First-principles data

Task: estimate the HSE03 result for Ga3P2Sb in No. 119 (+1.6% biaxial strain in the (001) plane).
Answer: theoretical minimum direct band gap 0.997 eV
In experiments on Ga3P2Sb (alloy, F-43m), the band gap is 1.65 eV (film).

Q: What does PET-OMat-S (machine-learned potential) give for Ta4W in I4/m?
A: The formation energy is 0.0 eV/atom.

Q: What does PBEsol give for Ga6N3PAs2 in No. 157?
A: The B_0 is 102 GPa.

Q: What does LDA (VWN) give for NiIr2 in No. 71?
A: The average DOS within approximately ±0.2 eV of the Fermi level is 1.119 states/eV per atom and the mean carrier speed at the Fermi energy is 3.680 10⁵ m/s.

Q: What does HSE06 give for In3Hg2Na3Te8 in No. 81 (at 1.5 GPa)?
A: The lowest q = 0 optical phonon frequency ν_opt (minus sign if imaginary) is 10.64 1/cm.

Task: estimate the PBEsol result for AlSc3C in No. 65 (on the lattice of Sc3AlO) (remark: doubtful).
Answer: electrical resistivity at 300 K 80 μΩ-cm

Q: What does HSE06 give for L10 manganese aluminum (+0.5% uniaxial strain along [100]) (remark: doubtful)?
A: The lowest q = 0 optical phonon frequency ν_opt (minus sign if imaginary) is 250.6 1/cm.

Q: What does r2SCAN+D4 give for gallium telluride in No. 42 (remark: doubtful: it includes the strain energy of another functional's geometry)?
A: The formation energy is -0.4 eV/atom.
Experiment gives GaTe (C2/m) a formation enthalpy of -78 kJ/mol (298 K, calorimetry).